First-principles data

Within vdW-DF-cx, CdHfF6 in R-3 (remark: doubtful: it includes the strain energy of another functional's geometry) is found to have a formation energy of -3.26 eV/atom.
Cd2Hg2SeTe3 in R-3m was studied in optB88-vdW (remark: doubtful: it includes the strain energy of another functional's geometry), where its formation energy equals -0.23 eV/atom.
Within rSCAN, In3B2As5 in Imm2 (remark: doubtful: it includes the strain energy of another functional's geometry) is found to have a formation energy of -0.05 eV/atom.
ZrRuFeSi in F-43m was studied in r2SCAN, where its formation energy equals -0.51 eV/atom.
V2Ir in I4/mmm was studied in PET-OMat-S (machine-learned potential), where its formation energy equals -0.38 eV/atom.
Within r2SCAN, Sb4S2SeTe3 in Imm2 is found to have a formation energy of 0.06 eV/atom.
Within HSE06, Ti2TaV3C4 in P-3m1 is found to have a formation energy of -0.64 eV/atom.
In experiments on TaC (Fm-3m), the formation enthalpy is -144.1 kJ/mol (compiled thermochemical value). Within PBEsol, tantalum carbide (TaC) in P63/mmc is found to have a formation energy of -0.45 eV/atom.
Ca2N2Br in C2/c was studied in r2SCAN, where its formation energy equals -1.32 eV/atom.
HfTi3Si2 in Fmm2 was studied in r2SCAN, where its formation energy equals -0.72 eV/atom.
Ba3ZnP2O in P4/mmm was studied in HSE06, where its formation energy equals -1.33 eV/atom.
ZnS2C2Se6F6 in R-3 was studied in r2SCAN+D3(BJ), where its formation energy equals -0.67 eV/atom.
Within LDA, LaCoSn in P4/nmm is found to have a formation energy of -0.49 eV/atom.
W2SSe3 in Pmm2 was studied in r2SCAN+rVV10, where its formation energy equals -0.69 eV/atom.
Pb2Sn2SeS3 in Cmmm was studied in r2SCAN+rVV10+SOC, where its formation energy equals -0.53 eV/atom.
Within SevenNet-0 (machine-learned potential), Y2AuPt3 in P4mm is found to have a formation energy of -0.98 eV/atom.